- SnGePCl, two-dimensional (2D) nanosheet, biaxially strained in plane by +0.75%: DFT (PBEsol) (remark: doubtful) hole effective mass m_h* harmonically averaged over directions 0.503 m₀
- LaPbAlTiO6 (P42/mmc, #131), (001) biaxial strain, ε = -1%: DFT (PBEsol) hole effective mass m_h* harmonically averaged over directions 0.794 m₀, E_strained − E_unstrained 2.774 meV atom⁻¹, average in-plane stress (σ_xx + σ_yy)/2 (tensile > 0) -3.711 GPa
- SiPI (Ima2): PBE+D3(BJ) (remark: doubtful: the gap is so narrow that the bands may be inverted) hole effective mass m_h* harmonically averaged over directions 0.857 m₀
- Mg3Cd4SeTe6 (Cm): DFT (PBEsol) hole effective mass m_h* harmonically averaged over directions 0.274 m₀
- Ga5P2As2Sb (I-4m2): TPSS hole effective mass m_h* harmonically averaged over directions 0.128 m₀
- NaGaSe2 (I4/mcm, #140): DFT (PBEsol) hole effective mass m_h* harmonically averaged over directions 0.588 m₀
- half-Heusler titanium cobalt antimonide (F-43m, #216), external pressure of 6 GPa: LDA+U+SOC hole effective mass m_h* harmonically averaged over directions 0.816 m₀; vs lab value: TiCoSb (half-Heusler C1b, F-43m) at ambient pressure: hole mass = 0.59 m_e (single crystal, light holes, ARPES)
- GeSc2SeTe3 (Imm2, #44): DFT (PBE) hole effective mass m_h* harmonically averaged over directions 0.407 m₀
- cesium hexachlororhenate (Fm-3m, #225): r2SCAN meta-GGA hole effective mass m_h* harmonically averaged over directions 2.669 m₀, highest spin moment of any atom 2.464 μB
- TaNbO5 (P2/m), +2.4% biaxial strain in the (001) plane: optB88-vdW (remark: doubtful) hole effective mass m_h* harmonically averaged over directions 4.707 m₀
- Sc2InN3 (P-3m1, #164): DFT (PBE) hole effective mass m_h* harmonically averaged over directions 0.410 m₀, G_VRH 114.4 GPa, VRH Young's modulus 285.0 GPa, single-crystal elastic constant C11 374.6 GPa, single-crystal elastic constant C12 103.5 GPa
- PAsO4 (Pnma, #62): DFT-LDA hole effective mass m_h* harmonically averaged over directions 1.705 m₀
- indium(I) iodide, two-dimensional (2D) nanosheet, uniaxial ΔL/L_0 = -0.5% along the in-plane direction orthogonal to a shortest lattice vector: DFT-LDA (remark: doubtful) hole effective mass m_h* harmonically averaged over directions 0.226 m₀
- Cs2SrSnCl6 (P4/mmm, #123): DFT (PBEsol) hole effective mass m_h* harmonically averaged over directions 0.189 m₀
- SnO (Cmce): DFT-LDA hole effective mass m_h* harmonically averaged over directions 0.762 m₀
- Rb2N2O3Se2S (Pm, #6), (001) biaxial strain, ε = +0.8%: DFT (PBE) (remark: doubtful) hole effective mass m_h* harmonically averaged over directions 3.117 m₀
- TiSiN2O (Cc, #9), external pressure of 8 GPa: MS2 (remark: doubtful) hole effective mass m_h* harmonically averaged over directions 2.927 m₀
- Mo4SeS7 (Cm, #8), biaxially strained by +2.25% in the (001) plane, cell otherwise fixed: PBE+D3(BJ) hole effective mass m_h* harmonically averaged over directions 0.760 m₀, E_strained − E_unstrained 7.379 meV atom⁻¹, average in-plane stress (σ_xx + σ_yy)/2 (tensile > 0) 3.047 GPa
- LuAlO3 (R3c): DFT (PBE) (remark: doubtful) hole effective mass m_h* harmonically averaged over directions 0.885 m₀
- Al2Ga2SiO8 (C2/m, #12): DFT (PBE) hole effective mass m_h* harmonically averaged over directions 3.158 m₀
- GaAl5P6 (Cm, #8), -2.4% strain along [010], no Poisson relaxation: DFT (PBEsol) hole effective mass m_h* harmonically averaged over directions 0.321 m₀, E_strained − E_unstrained 6.005 meV atom⁻¹, axial stress under uniaxial loading (tensile positive) -3.993 GPa
- SnWO5 (Pmc21, #26): DFT (PBEsol) hole effective mass m_h* harmonically averaged over directions 4.464 m₀
- Ge5Se2Te3 (R-3m, #166): TPSS (remark: doubtful) hole effective mass m_h* harmonically averaged over directions 0.045 m₀
- anatase hafnia, biaxially strained by +1% in the (001) plane, cell otherwise fixed: DFT-LDA (remark: doubtful) hole effective mass m_h* harmonically averaged over directions 1.063 m₀
- InGaTe2, two-dimensional (2D) nanosheet: DFT (PBE) (remark: doubtful) hole effective mass m_h* harmonically averaged over directions 2.181 m₀
- Ca3AsSb (Pmm2, #25), biaxially strained by +2% in the (001) plane, cell otherwise fixed: RPBE (remark: doubtful) hole effective mass m_h* harmonically averaged over directions 0.784 m₀
- MnAl2O4 spinel (Fd-3m): r2SCAN meta-GGA (remark: doubtful) hole effective mass m_h* harmonically averaged over directions 2.342 m₀
- WMoO6 (Amm2), at 1.5 GPa: GLLB-SC (remark: doubtful) hole effective mass m_h* harmonically averaged over directions 1.635 m₀
- rutile stannic oxide, (001) biaxial strain, ε = -2%: GLLB-SC hole effective mass m_h* harmonically averaged over directions 1.662 m₀
- NaBiSeTe (P3m1, #156): DFT (PBEsol) hole effective mass m_h* harmonically averaged over directions 0.137 m₀
- Mo2SeS3, sheet, -2.4% uniaxial strain along a shortest lattice vector: DFT (PBE) hole effective mass m_h* harmonically averaged over directions 0.626 m₀, E_strained − E_unstrained 7.128 meV atom⁻¹, 2D uniaxial stress σ (positive in tension) -3.152 N/m
- Ga5AlAs6 (Cm, #8): DFT (PBE) hole effective mass m_h* harmonically averaged over directions 0.076 m₀